Calculated properties

We ran PBE on the samarium lutetium oxide SmLuO3 (#62) and found that its density is 8.70 g/cc and its energy relative to competing phases is 45 meV atom⁻¹.
We ran r2SCAN+rVV10 on TiRuP (Pnma) and found that its magnetization M is 0.00 μB per atom.
When intermetallic MgCoRh2 (#225) is calculated with r2SCAN, the enthalpy of formation is -0.21 eV/atom.
When BiCoO3 (R-3) is calculated with r2SCAN+rVV10, the calculated electronic band gap is 1.43 eV. Experiment gives BiCoO3 (tetragonal perovskite, P4mm) a band gap of 1.7 eV (powder, soft X-ray emission and absorption).
We ran r2SCAN+rVV10 on V2OSe2 (I4/mmm) and found that its density is 5.06 g/cc, its energy relative to competing phases is 75 meV atom⁻¹, its energy of cohesion is 5.12 eV/atom and its density of states at the Fermi level is 0.43 per eV per atom.
We ran r2SCAN on Na2NbAsO6 (Imma) and found that its mean atomic volume is 12.5 Å^3/atom.
We ran PBE on L12 CrPt3 (Pm-3m) and found that its enthalpy of formation is -0.25 eV/atom.
We ran PBE on the tantalum molybdenum boride Ta2Mo3B4 (#115) (treated as non-magnetic) and found that its mean atomic volume is 11.4 Å^3/atom.
When Pd(OH)2 (P-3m1) is calculated with r2SCAN+rVV10, the largest site-resolved magnetic moment is 1.28 μB, the volume magnetization μ0M is 0.00 T and the energy advantage of parallel spin alignment over the best alternative arrangement is -41 meV per magnetic atom.
We ran r2SCAN+rVV10 on AuI2Br (#2) and found that its crystal lattice energy is 164.7 kJ/mol.
When Fe2NiN (C2221) is calculated with r2SCAN, the enthalpy of formation is -0.01 eV/atom.
We ran r2SCAN on the rubidium silver fluoride Rb2AgF6 (#139) and found that its lithium storage capacity with a lower cutoff voltage of 1.5 V is 273 mAh/g and its volumetric change when discharged against lithium to a 1.5 V cut-off is 7 %.
We ran r2SCAN+rVV10 on Li4TeO5 (#87) and found that its enthalpy of formation is -1.93 eV/atom.
When Zr9O (P-1) is calculated with r2SCAN, the density is 6.51 g/cc, the energy of cohesion is 5.97 eV/atom and the density of states at the Fermi level is 1.066 per eV per atom.
When CuAlPN3 (#20) is calculated with DD-r2SCANH with spin-orbit coupling, the difference between the lowest direct and fundamental band gaps (E_dir − Eg) in DD-r2SCANH is 0.24 eV.
When the cesium rubidium tin oxide CsRbSn2O3 (#166) is calculated with HSE06, the calculated electronic band gap is 1.69 eV.